Zr2Ni3P4 (P-4m2) was studied in r2SCAN, where its volume equals 13.9 Å³/atom.
Hf3Ni2Si3 (Cmcm) was studied in r2SCAN, where its volume equals 15.1 Å³/atom. Experimentally, it has a volume of 15.35 Å³/atom (diffraction).
ZrCoBi (F-43m) was studied in r²SCAN+rVV10, where its volume equals 19.5 Å³/atom.
Within r2SCAN, ordered Mg7Ga0.5Al0.5 (P-6m2) is found to have a volume of 21.5 Å³/atom.
AgCdGaTe3 (I-42d) was studied in r²SCAN+rVV10, where its volume equals 31.6 Å³/atom.
Within r²SCAN+rVV10, monoclinic Na3YCl6 is found to have a volume of 24.3 Å³/atom. Measurements on it find a volume of 25.23 Å³/atom (293 K, diffraction).
Within r2SCAN, L21 Cu2TiIn is found to have a volume of 14.9 Å³/atom. As measured, it has a volume of 15.05 Å³/atom (diffraction).
Ca4As2S (I-42d) was studied in r2SCAN, where its volume equals 24.6 Å³/atom.